Computed values

Calculations on monoclinic AuSc<sub>15</sub>Ge<sub>8</sub>Se<sub>32</sub> [C2/m, monoclinic] with r²SCANh yield a volume of 25.6 Å³ per atom.
Calculations on tetragonal Zr<sub>2</sub>VSi<sub>2</sub> [P4/mbm, tetragonal] with DFT-r2SCAN yield a volume of 17.1 Å³ per atom.
Calculations on tetragonal InAl<sub>2</sub>As<sub>3</sub> [I-4m2, tetragonal] with r²SCAN+rVV10 yield a volume of 24.4 Å³ per atom.
Calculations on rhombohedral vanadium(II) phosphate [R-3m, rhombohedral] with DFT-HSE06 yield a volume of 10.3 Å³ per atom.
Calculations on Ba2HfSnO6 [Fm-3m] with r²SCAN+rVV10 yield a volume of 14.2 Å³ per atom.
With DFT-r2SCAN, we obtain for tetragonal Ta<sub>3</sub>W<sub>4</sub>C<sub>3</sub> [P4/nmm, tetragonal] a volume of 13.1 Å³ per atom.
Calculations on monoclinic Sn(SO<sub>4</sub>)F<sub>2</sub> [P2<sub>1</sub>/c, monoclinic] with r²SCAN+rVV10 yield a volume of 11.8 Å³ per atom.
Measurements on NbSbO4 (Pna21) find a volume of 13.47 Å³/atom (diffraction). Calculations on stibiocolumbite (NbSbO<sub>4</sub>) with DFT-r2SCAN yield a volume of 13.6 Å³ per atom.
With r²SCANh, we obtain for monoclinic Cd<sub>2</sub>Zn<sub>2</sub>AsPI<sub>2</sub> [Pc, monoclinic] a volume of 29.5 Å³ per atom.
Experiment gives Cu(NO3)2 (Pmn21) a volume of 12.92 Å³/atom (diffraction). With r²SCAN+U+rVV10, we obtain for orthorhombic copper(II) nitrate [Pbca, orthorhombic] a volume of 11.2 Å³ per atom.
As measured, Rb2P3 (Fmmm) has a volume of 31.77 Å³/atom (diffraction). With r²SCAN+rVV10, we obtain for orthorhombic Rb<sub>2</sub>P<sub>3</sub> [Fmmm, orthorhombic] a volume of 31.2 Å³ per atom.
Calculations on rhombohedral NaLaSe<sub>2</sub> [R-3m, rhombohedral] with r²SCAN+rVV10 yield a volume of 28.0 Å³ per atom.
With DFT-r2SCAN, we obtain for monoclinic Sc<sub>2</sub>Ti<sub>2</sub>O<sub>7</sub> [C2/m, monoclinic] a volume of 13.1 Å³ per atom.
Calculations on rhombohedral MoGa<sub>6</sub>Al<sub>7</sub>Sb<sub>6</sub>As<sub>7</sub>F [R3, rhombohedral] with r²SCAN+rVV10 yield a volume of 25.0 Å³ per atom.
With DFT-r2SCAN, we obtain for Ba3GeO [Pnma] a volume of 31.1 Å³ per atom.
With r²SCAN+U, we obtain for orthorhombic MgNi<sub>2</sub>O<sub>4</sub> [Imma, orthorhombic] a volume of 10.0 Å³ per atom.
With DFT-r2SCAN, we obtain for hexagonal Hf<sub>5</sub>AgSn<sub>3</sub> [P6<sub>3</sub>/mcm, hexagonal] a volume of 21.0 Å³ per atom.
Calculations on triclinic Lu<sub>7</sub>YInAl<sub>7</sub>O<sub>24</sub> [P-1, triclinic] with PBE0 yield a volume of 10.4 Å³ per atom.
Calculations on triclinic PbY<sub>8</sub>Ta<sub>3</sub>O<sub>21</sub> [P1, triclinic] with r²SCANh yield a volume of 13.3 Å³ per atom.
With DFT-r2SCAN, we obtain for monoclinic Ti<sub>31</sub>S<sub>32</sub> [Cm, monoclinic] a volume of 15.0 Å³ per atom.
With DFT-HSE06, we obtain for Cd2Zn4(NH2)3F9 [Pmn21] a volume of 12.7 Å³ per atom.
With DFT-r2SCAN, we obtain for HfAsN [Cmcm] a volume of 18.2 Å³ per atom.
Calculations on trigonal Mo<sub>6</sub>Cd<sub>7</sub>C<sub>4</sub>O<sub>4</sub> [P-3m1, trigonal] with DFT-r2SCAN yield a volume of 14.6 Å³ per atom.
Calculations on tetragonal AgMg<sub>2</sub>GaSe<sub>4</sub> [I-42m, tetragonal] with r²SCAN+rVV10 yield a volume of 25.3 Å³ per atom.
With DFT-r2SCAN, we obtain for orthorhombic Sr<sub>5</sub>In [Pnma, orthorhombic] a volume of 49.6 Å³ per atom.
When LiMnVO4 (Cmcm) is measured, the volume is 11.45 Å³/atom (297 K, diffraction). Calculations on orthorhombic LiMnVO<sub>4</sub> [Cmcm, orthorhombic] with r²SCAN+U yield a volume of 11.3 Å³ per atom.
Calculations on orthorhombic PbInCl<sub>3</sub> [Pnma, orthorhombic] with r²SCAN+rVV10 yield a volume of 30.0 Å³ per atom.
When LiIrGa2 (Fm-3m) is measured, the volume is 13.53 Å³/atom (diffraction). With DFT (LDA), we obtain for full-Heusler LiIrGa<sub>2</sub> a volume of 13.2 Å³ per atom.
With DFT-r2SCAN, we obtain for monoclinic La<sub>7</sub>Nb<sub>16</sub>N<sub>32</sub> [Pm, monoclinic] a volume of 12.8 Å³ per atom.
Calculations on ecandrewsite (zinc metatitanate) with DFT-r2SCAN yield a volume of 10.3 Å³ per atom.
With DFT-r2SCAN, we obtain for rhombohedral RbLuZr<sub>2</sub>O<sub>6</sub> [R-3, rhombohedral] a volume of 19.0 Å³ per atom.
With DFT-HSE06, we obtain for triclinic Ca<sub>6</sub>La<sub>5</sub>AuGa<sub>18</sub>O<sub>6</sub>S<sub>36</sub> [P1, triclinic] a volume of 22.2 Å³ per atom.